Computed values

crystal	symmetry	method	result	experiment
Ir5Au	No. 123	sX-LDA	DOS within ~0.2 eV of EF 0.802 states/eV per atom	-
C30H18	No. 15	AK13	directionally averaged hole effective mass (harmonic mean) 2.937 m0	-
α-quartz SiO2	-	DD-r2SCANH	calculated lowest direct bandgap 10.68 eV	SiO2 (P42/mnm): optical gap 8.75 eV (single crystal, 290 K, optical absorption threshold)
TiNbSb	No. 139	PBEsol	minimum optical phonon frequency ω_min at the Γ point (imaginary modes negative) 93.60 cm^-1	-